{"formula": "Li₄BaP₂", "sg": "I4₁/amd", "xc": "PBEsol", "remark": "without LO-TO splitting", "ω_max(Γ) [1/cm]": 599}
{"formula": "C", "case": "N_C defect in a sheet, +1.5% in-plane biaxial strain, 5.56% N doping", "xc": "HSE06", "remark": "doubtful: the k-mesh, or the interpolation on it, may be too coarse", "M_tot per cell [μB]": 0.000, "max. atomic spin moment ms [μB]": 0.001}
{"formula": "(0 0 1) TiGe₂O₆ surface", "sg": "C2/c", "case": "5.2 Å slab", "xc": "r2SCAN", "electron affinity [eV]": 4.6}
{"formula": "gahnite (ZnAl₂O₄)", "case": "Al_Zn× defect, 28-atom cell, chemical potentials of the pure elements", "xc": "PBEsol", "E_form [eV]": -0.3}
{"formula": "ordered GaSe₀.₅S₀.₅", "case": "Va_Se× defect in a sheet, 32 atoms per supercell", "xc": "LDA", "electron affinity [eV]": 4.7}
{"formula": "ordered PbHf₀.₅Ti₀.₅O₃", "sg": "I4mm", "case": "Hᵢ× defect, 30-atom cell, chemical potentials of the pure elements", "xc": "r2SCAN", "remark": "doubtful: it includes the strain energy of another functional's geometry", "E_form [eV]": 1.3}
{"formula": "Ni2Cu3", "sg": "R-3m", "xc": "PBE", "formation energy [eV atom⁻¹]": 0.0}
{"formula": "(0 0 1) trirutile-type MgTa₂O₆ surface", "case": "18.4 Å slab", "xc": "PBE", "remark": "doubtful: it includes the strain energy of another functional's geometry", "specific surface energy [J m⁻²]": 2.0}
{"formula": "sulvanite-type Cu₃TaSe₄", "xc": "PET-OMAD-S+D3(BJ) (machine-learned potential)", "formation energy [eV atom⁻¹]": -0.4}
{"formula": "BaZnF4", "sg": "Cmc21", "case": "(110) surface, 4.0 Å film", "xc": "PBE0@PBE", "IP [eV]": 9.3}
{"formula": "Ta₂CuAl", "sg": "Pmmm", "xc": "PBE", "density of states N(E) averaged over approximately EF ± 0.4 eV [states/eV per atom]": 0.541}
{"formula": "MgIn2Sb", "sg": "Cm", "case": "(010) surface, 6.2 Å film", "xc": "PBE+D3(BJ)", "remark": "doubtful: it includes the strain energy of another functional's geometry", "specific surface energy [J m⁻²]": 0.6}
{"formula": "(101̄0) wurtzite BP surface", "case": "11.0 Å slab", "xc": "r2SCAN", "IP [eV]": 5.1}
{"formula": "(1 0 0) ordered In₀.₆Ga₀.₄P₀.₆As₀.₄ surface", "sg": "Imm2", "case": "8.3 Å slab", "xc": "PET-OMAD-S (machine-learned potential)", "specific surface energy [J m⁻²]": 0.6}
{"formula": "C40 CrSi2", "sg": "P6222", "xc": "vdW-DF", "calculated max. energy gap near EF [eV]": 0.402, "calculated energy separation between the highest filled and lowest empty states [eV]": 0.402, "measured": "band gap = 0.4 eV (hexagonal C40, quoted from earlier experiments)"}
{"formula": "ordered ZnS₀.₅Se₀.₅", "sg": "R3m", "xc": "PET-OMAD-S (machine-learned potential)", "cell volume per atom [Å³/atom]": 21}
{"formula": "ordered SrTe₀.₅Se₀.₅", "sg": "P4/mmm", "xc": "PBEsol", "vt (polycrystal) [km/s]": 2.278, "Debye temperature from elastic constants [K]": 234.1}
{"formula": "ordered AlP₀.₇₅As₀.₂₅", "sg": "R3m", "case": "Va_As× defect, 32 atoms per supercell", "xc": "PBE", "avg. 1NN radial relaxation around the defect (+ outward, − inward) [Å]": -0.180, "maximum host-atom displacement [Å]": 0.183}
{"formula": "MnCoNi2", "sg": "Pmmm", "xc": "PBEsol", "remark": "not the ground state; doubtful", "lowest q = 0 optical phonon frequency ν_opt (minus sign if imaginary) [1/cm]": 161.1}
{"formula": "(0 0 1) Co surface", "sg": "Fm3̄m", "case": "7.0 Å slab", "xc": "PW91", "workfunction [eV]": 4.6, "measured": "Co (fcc, Fm-3m): work function = 5 eV"}
{"formula": "MgCdHgTe₃", "sg": "Imm2", "xc": "PBEsol", "hole effective mass mh* harmonically averaged over directions [m₀]": 0.164, "GH [GPa]": 13.15, "Young's modulus (Voigt–Reuss–Hill average) [GPa]": 35.52, "Poisson's ratio (Voigt–Reuss–Hill average)": 0.351, "polycrystalline longitudinal elastic wave velocity vl [km/s]": 3.127}
{"formula": "Heusler FeCo₂Ge", "xc": "PBE", "magnetization M [Bohr magnetons per atom]": 1.4, "measured": "saturation moment per atom = 1.42 μB (polycrystal, saturation magnetisation at 5 K)"}
{"formula": "Ba", "sg": "Im3̄m", "xc": "PBEsol", "Poisson's ratio (Voigt–Reuss–Hill average)": 0.222, "measured": "Poisson's ratio = 0.28 (A2, 298 K)"}
{"formula": "RbScO2", "sg": "R-3m", "case": "(11-20) surface, 4.8 Å film", "xc": "LDA", "specific surface energy [J m⁻²]": 1.2}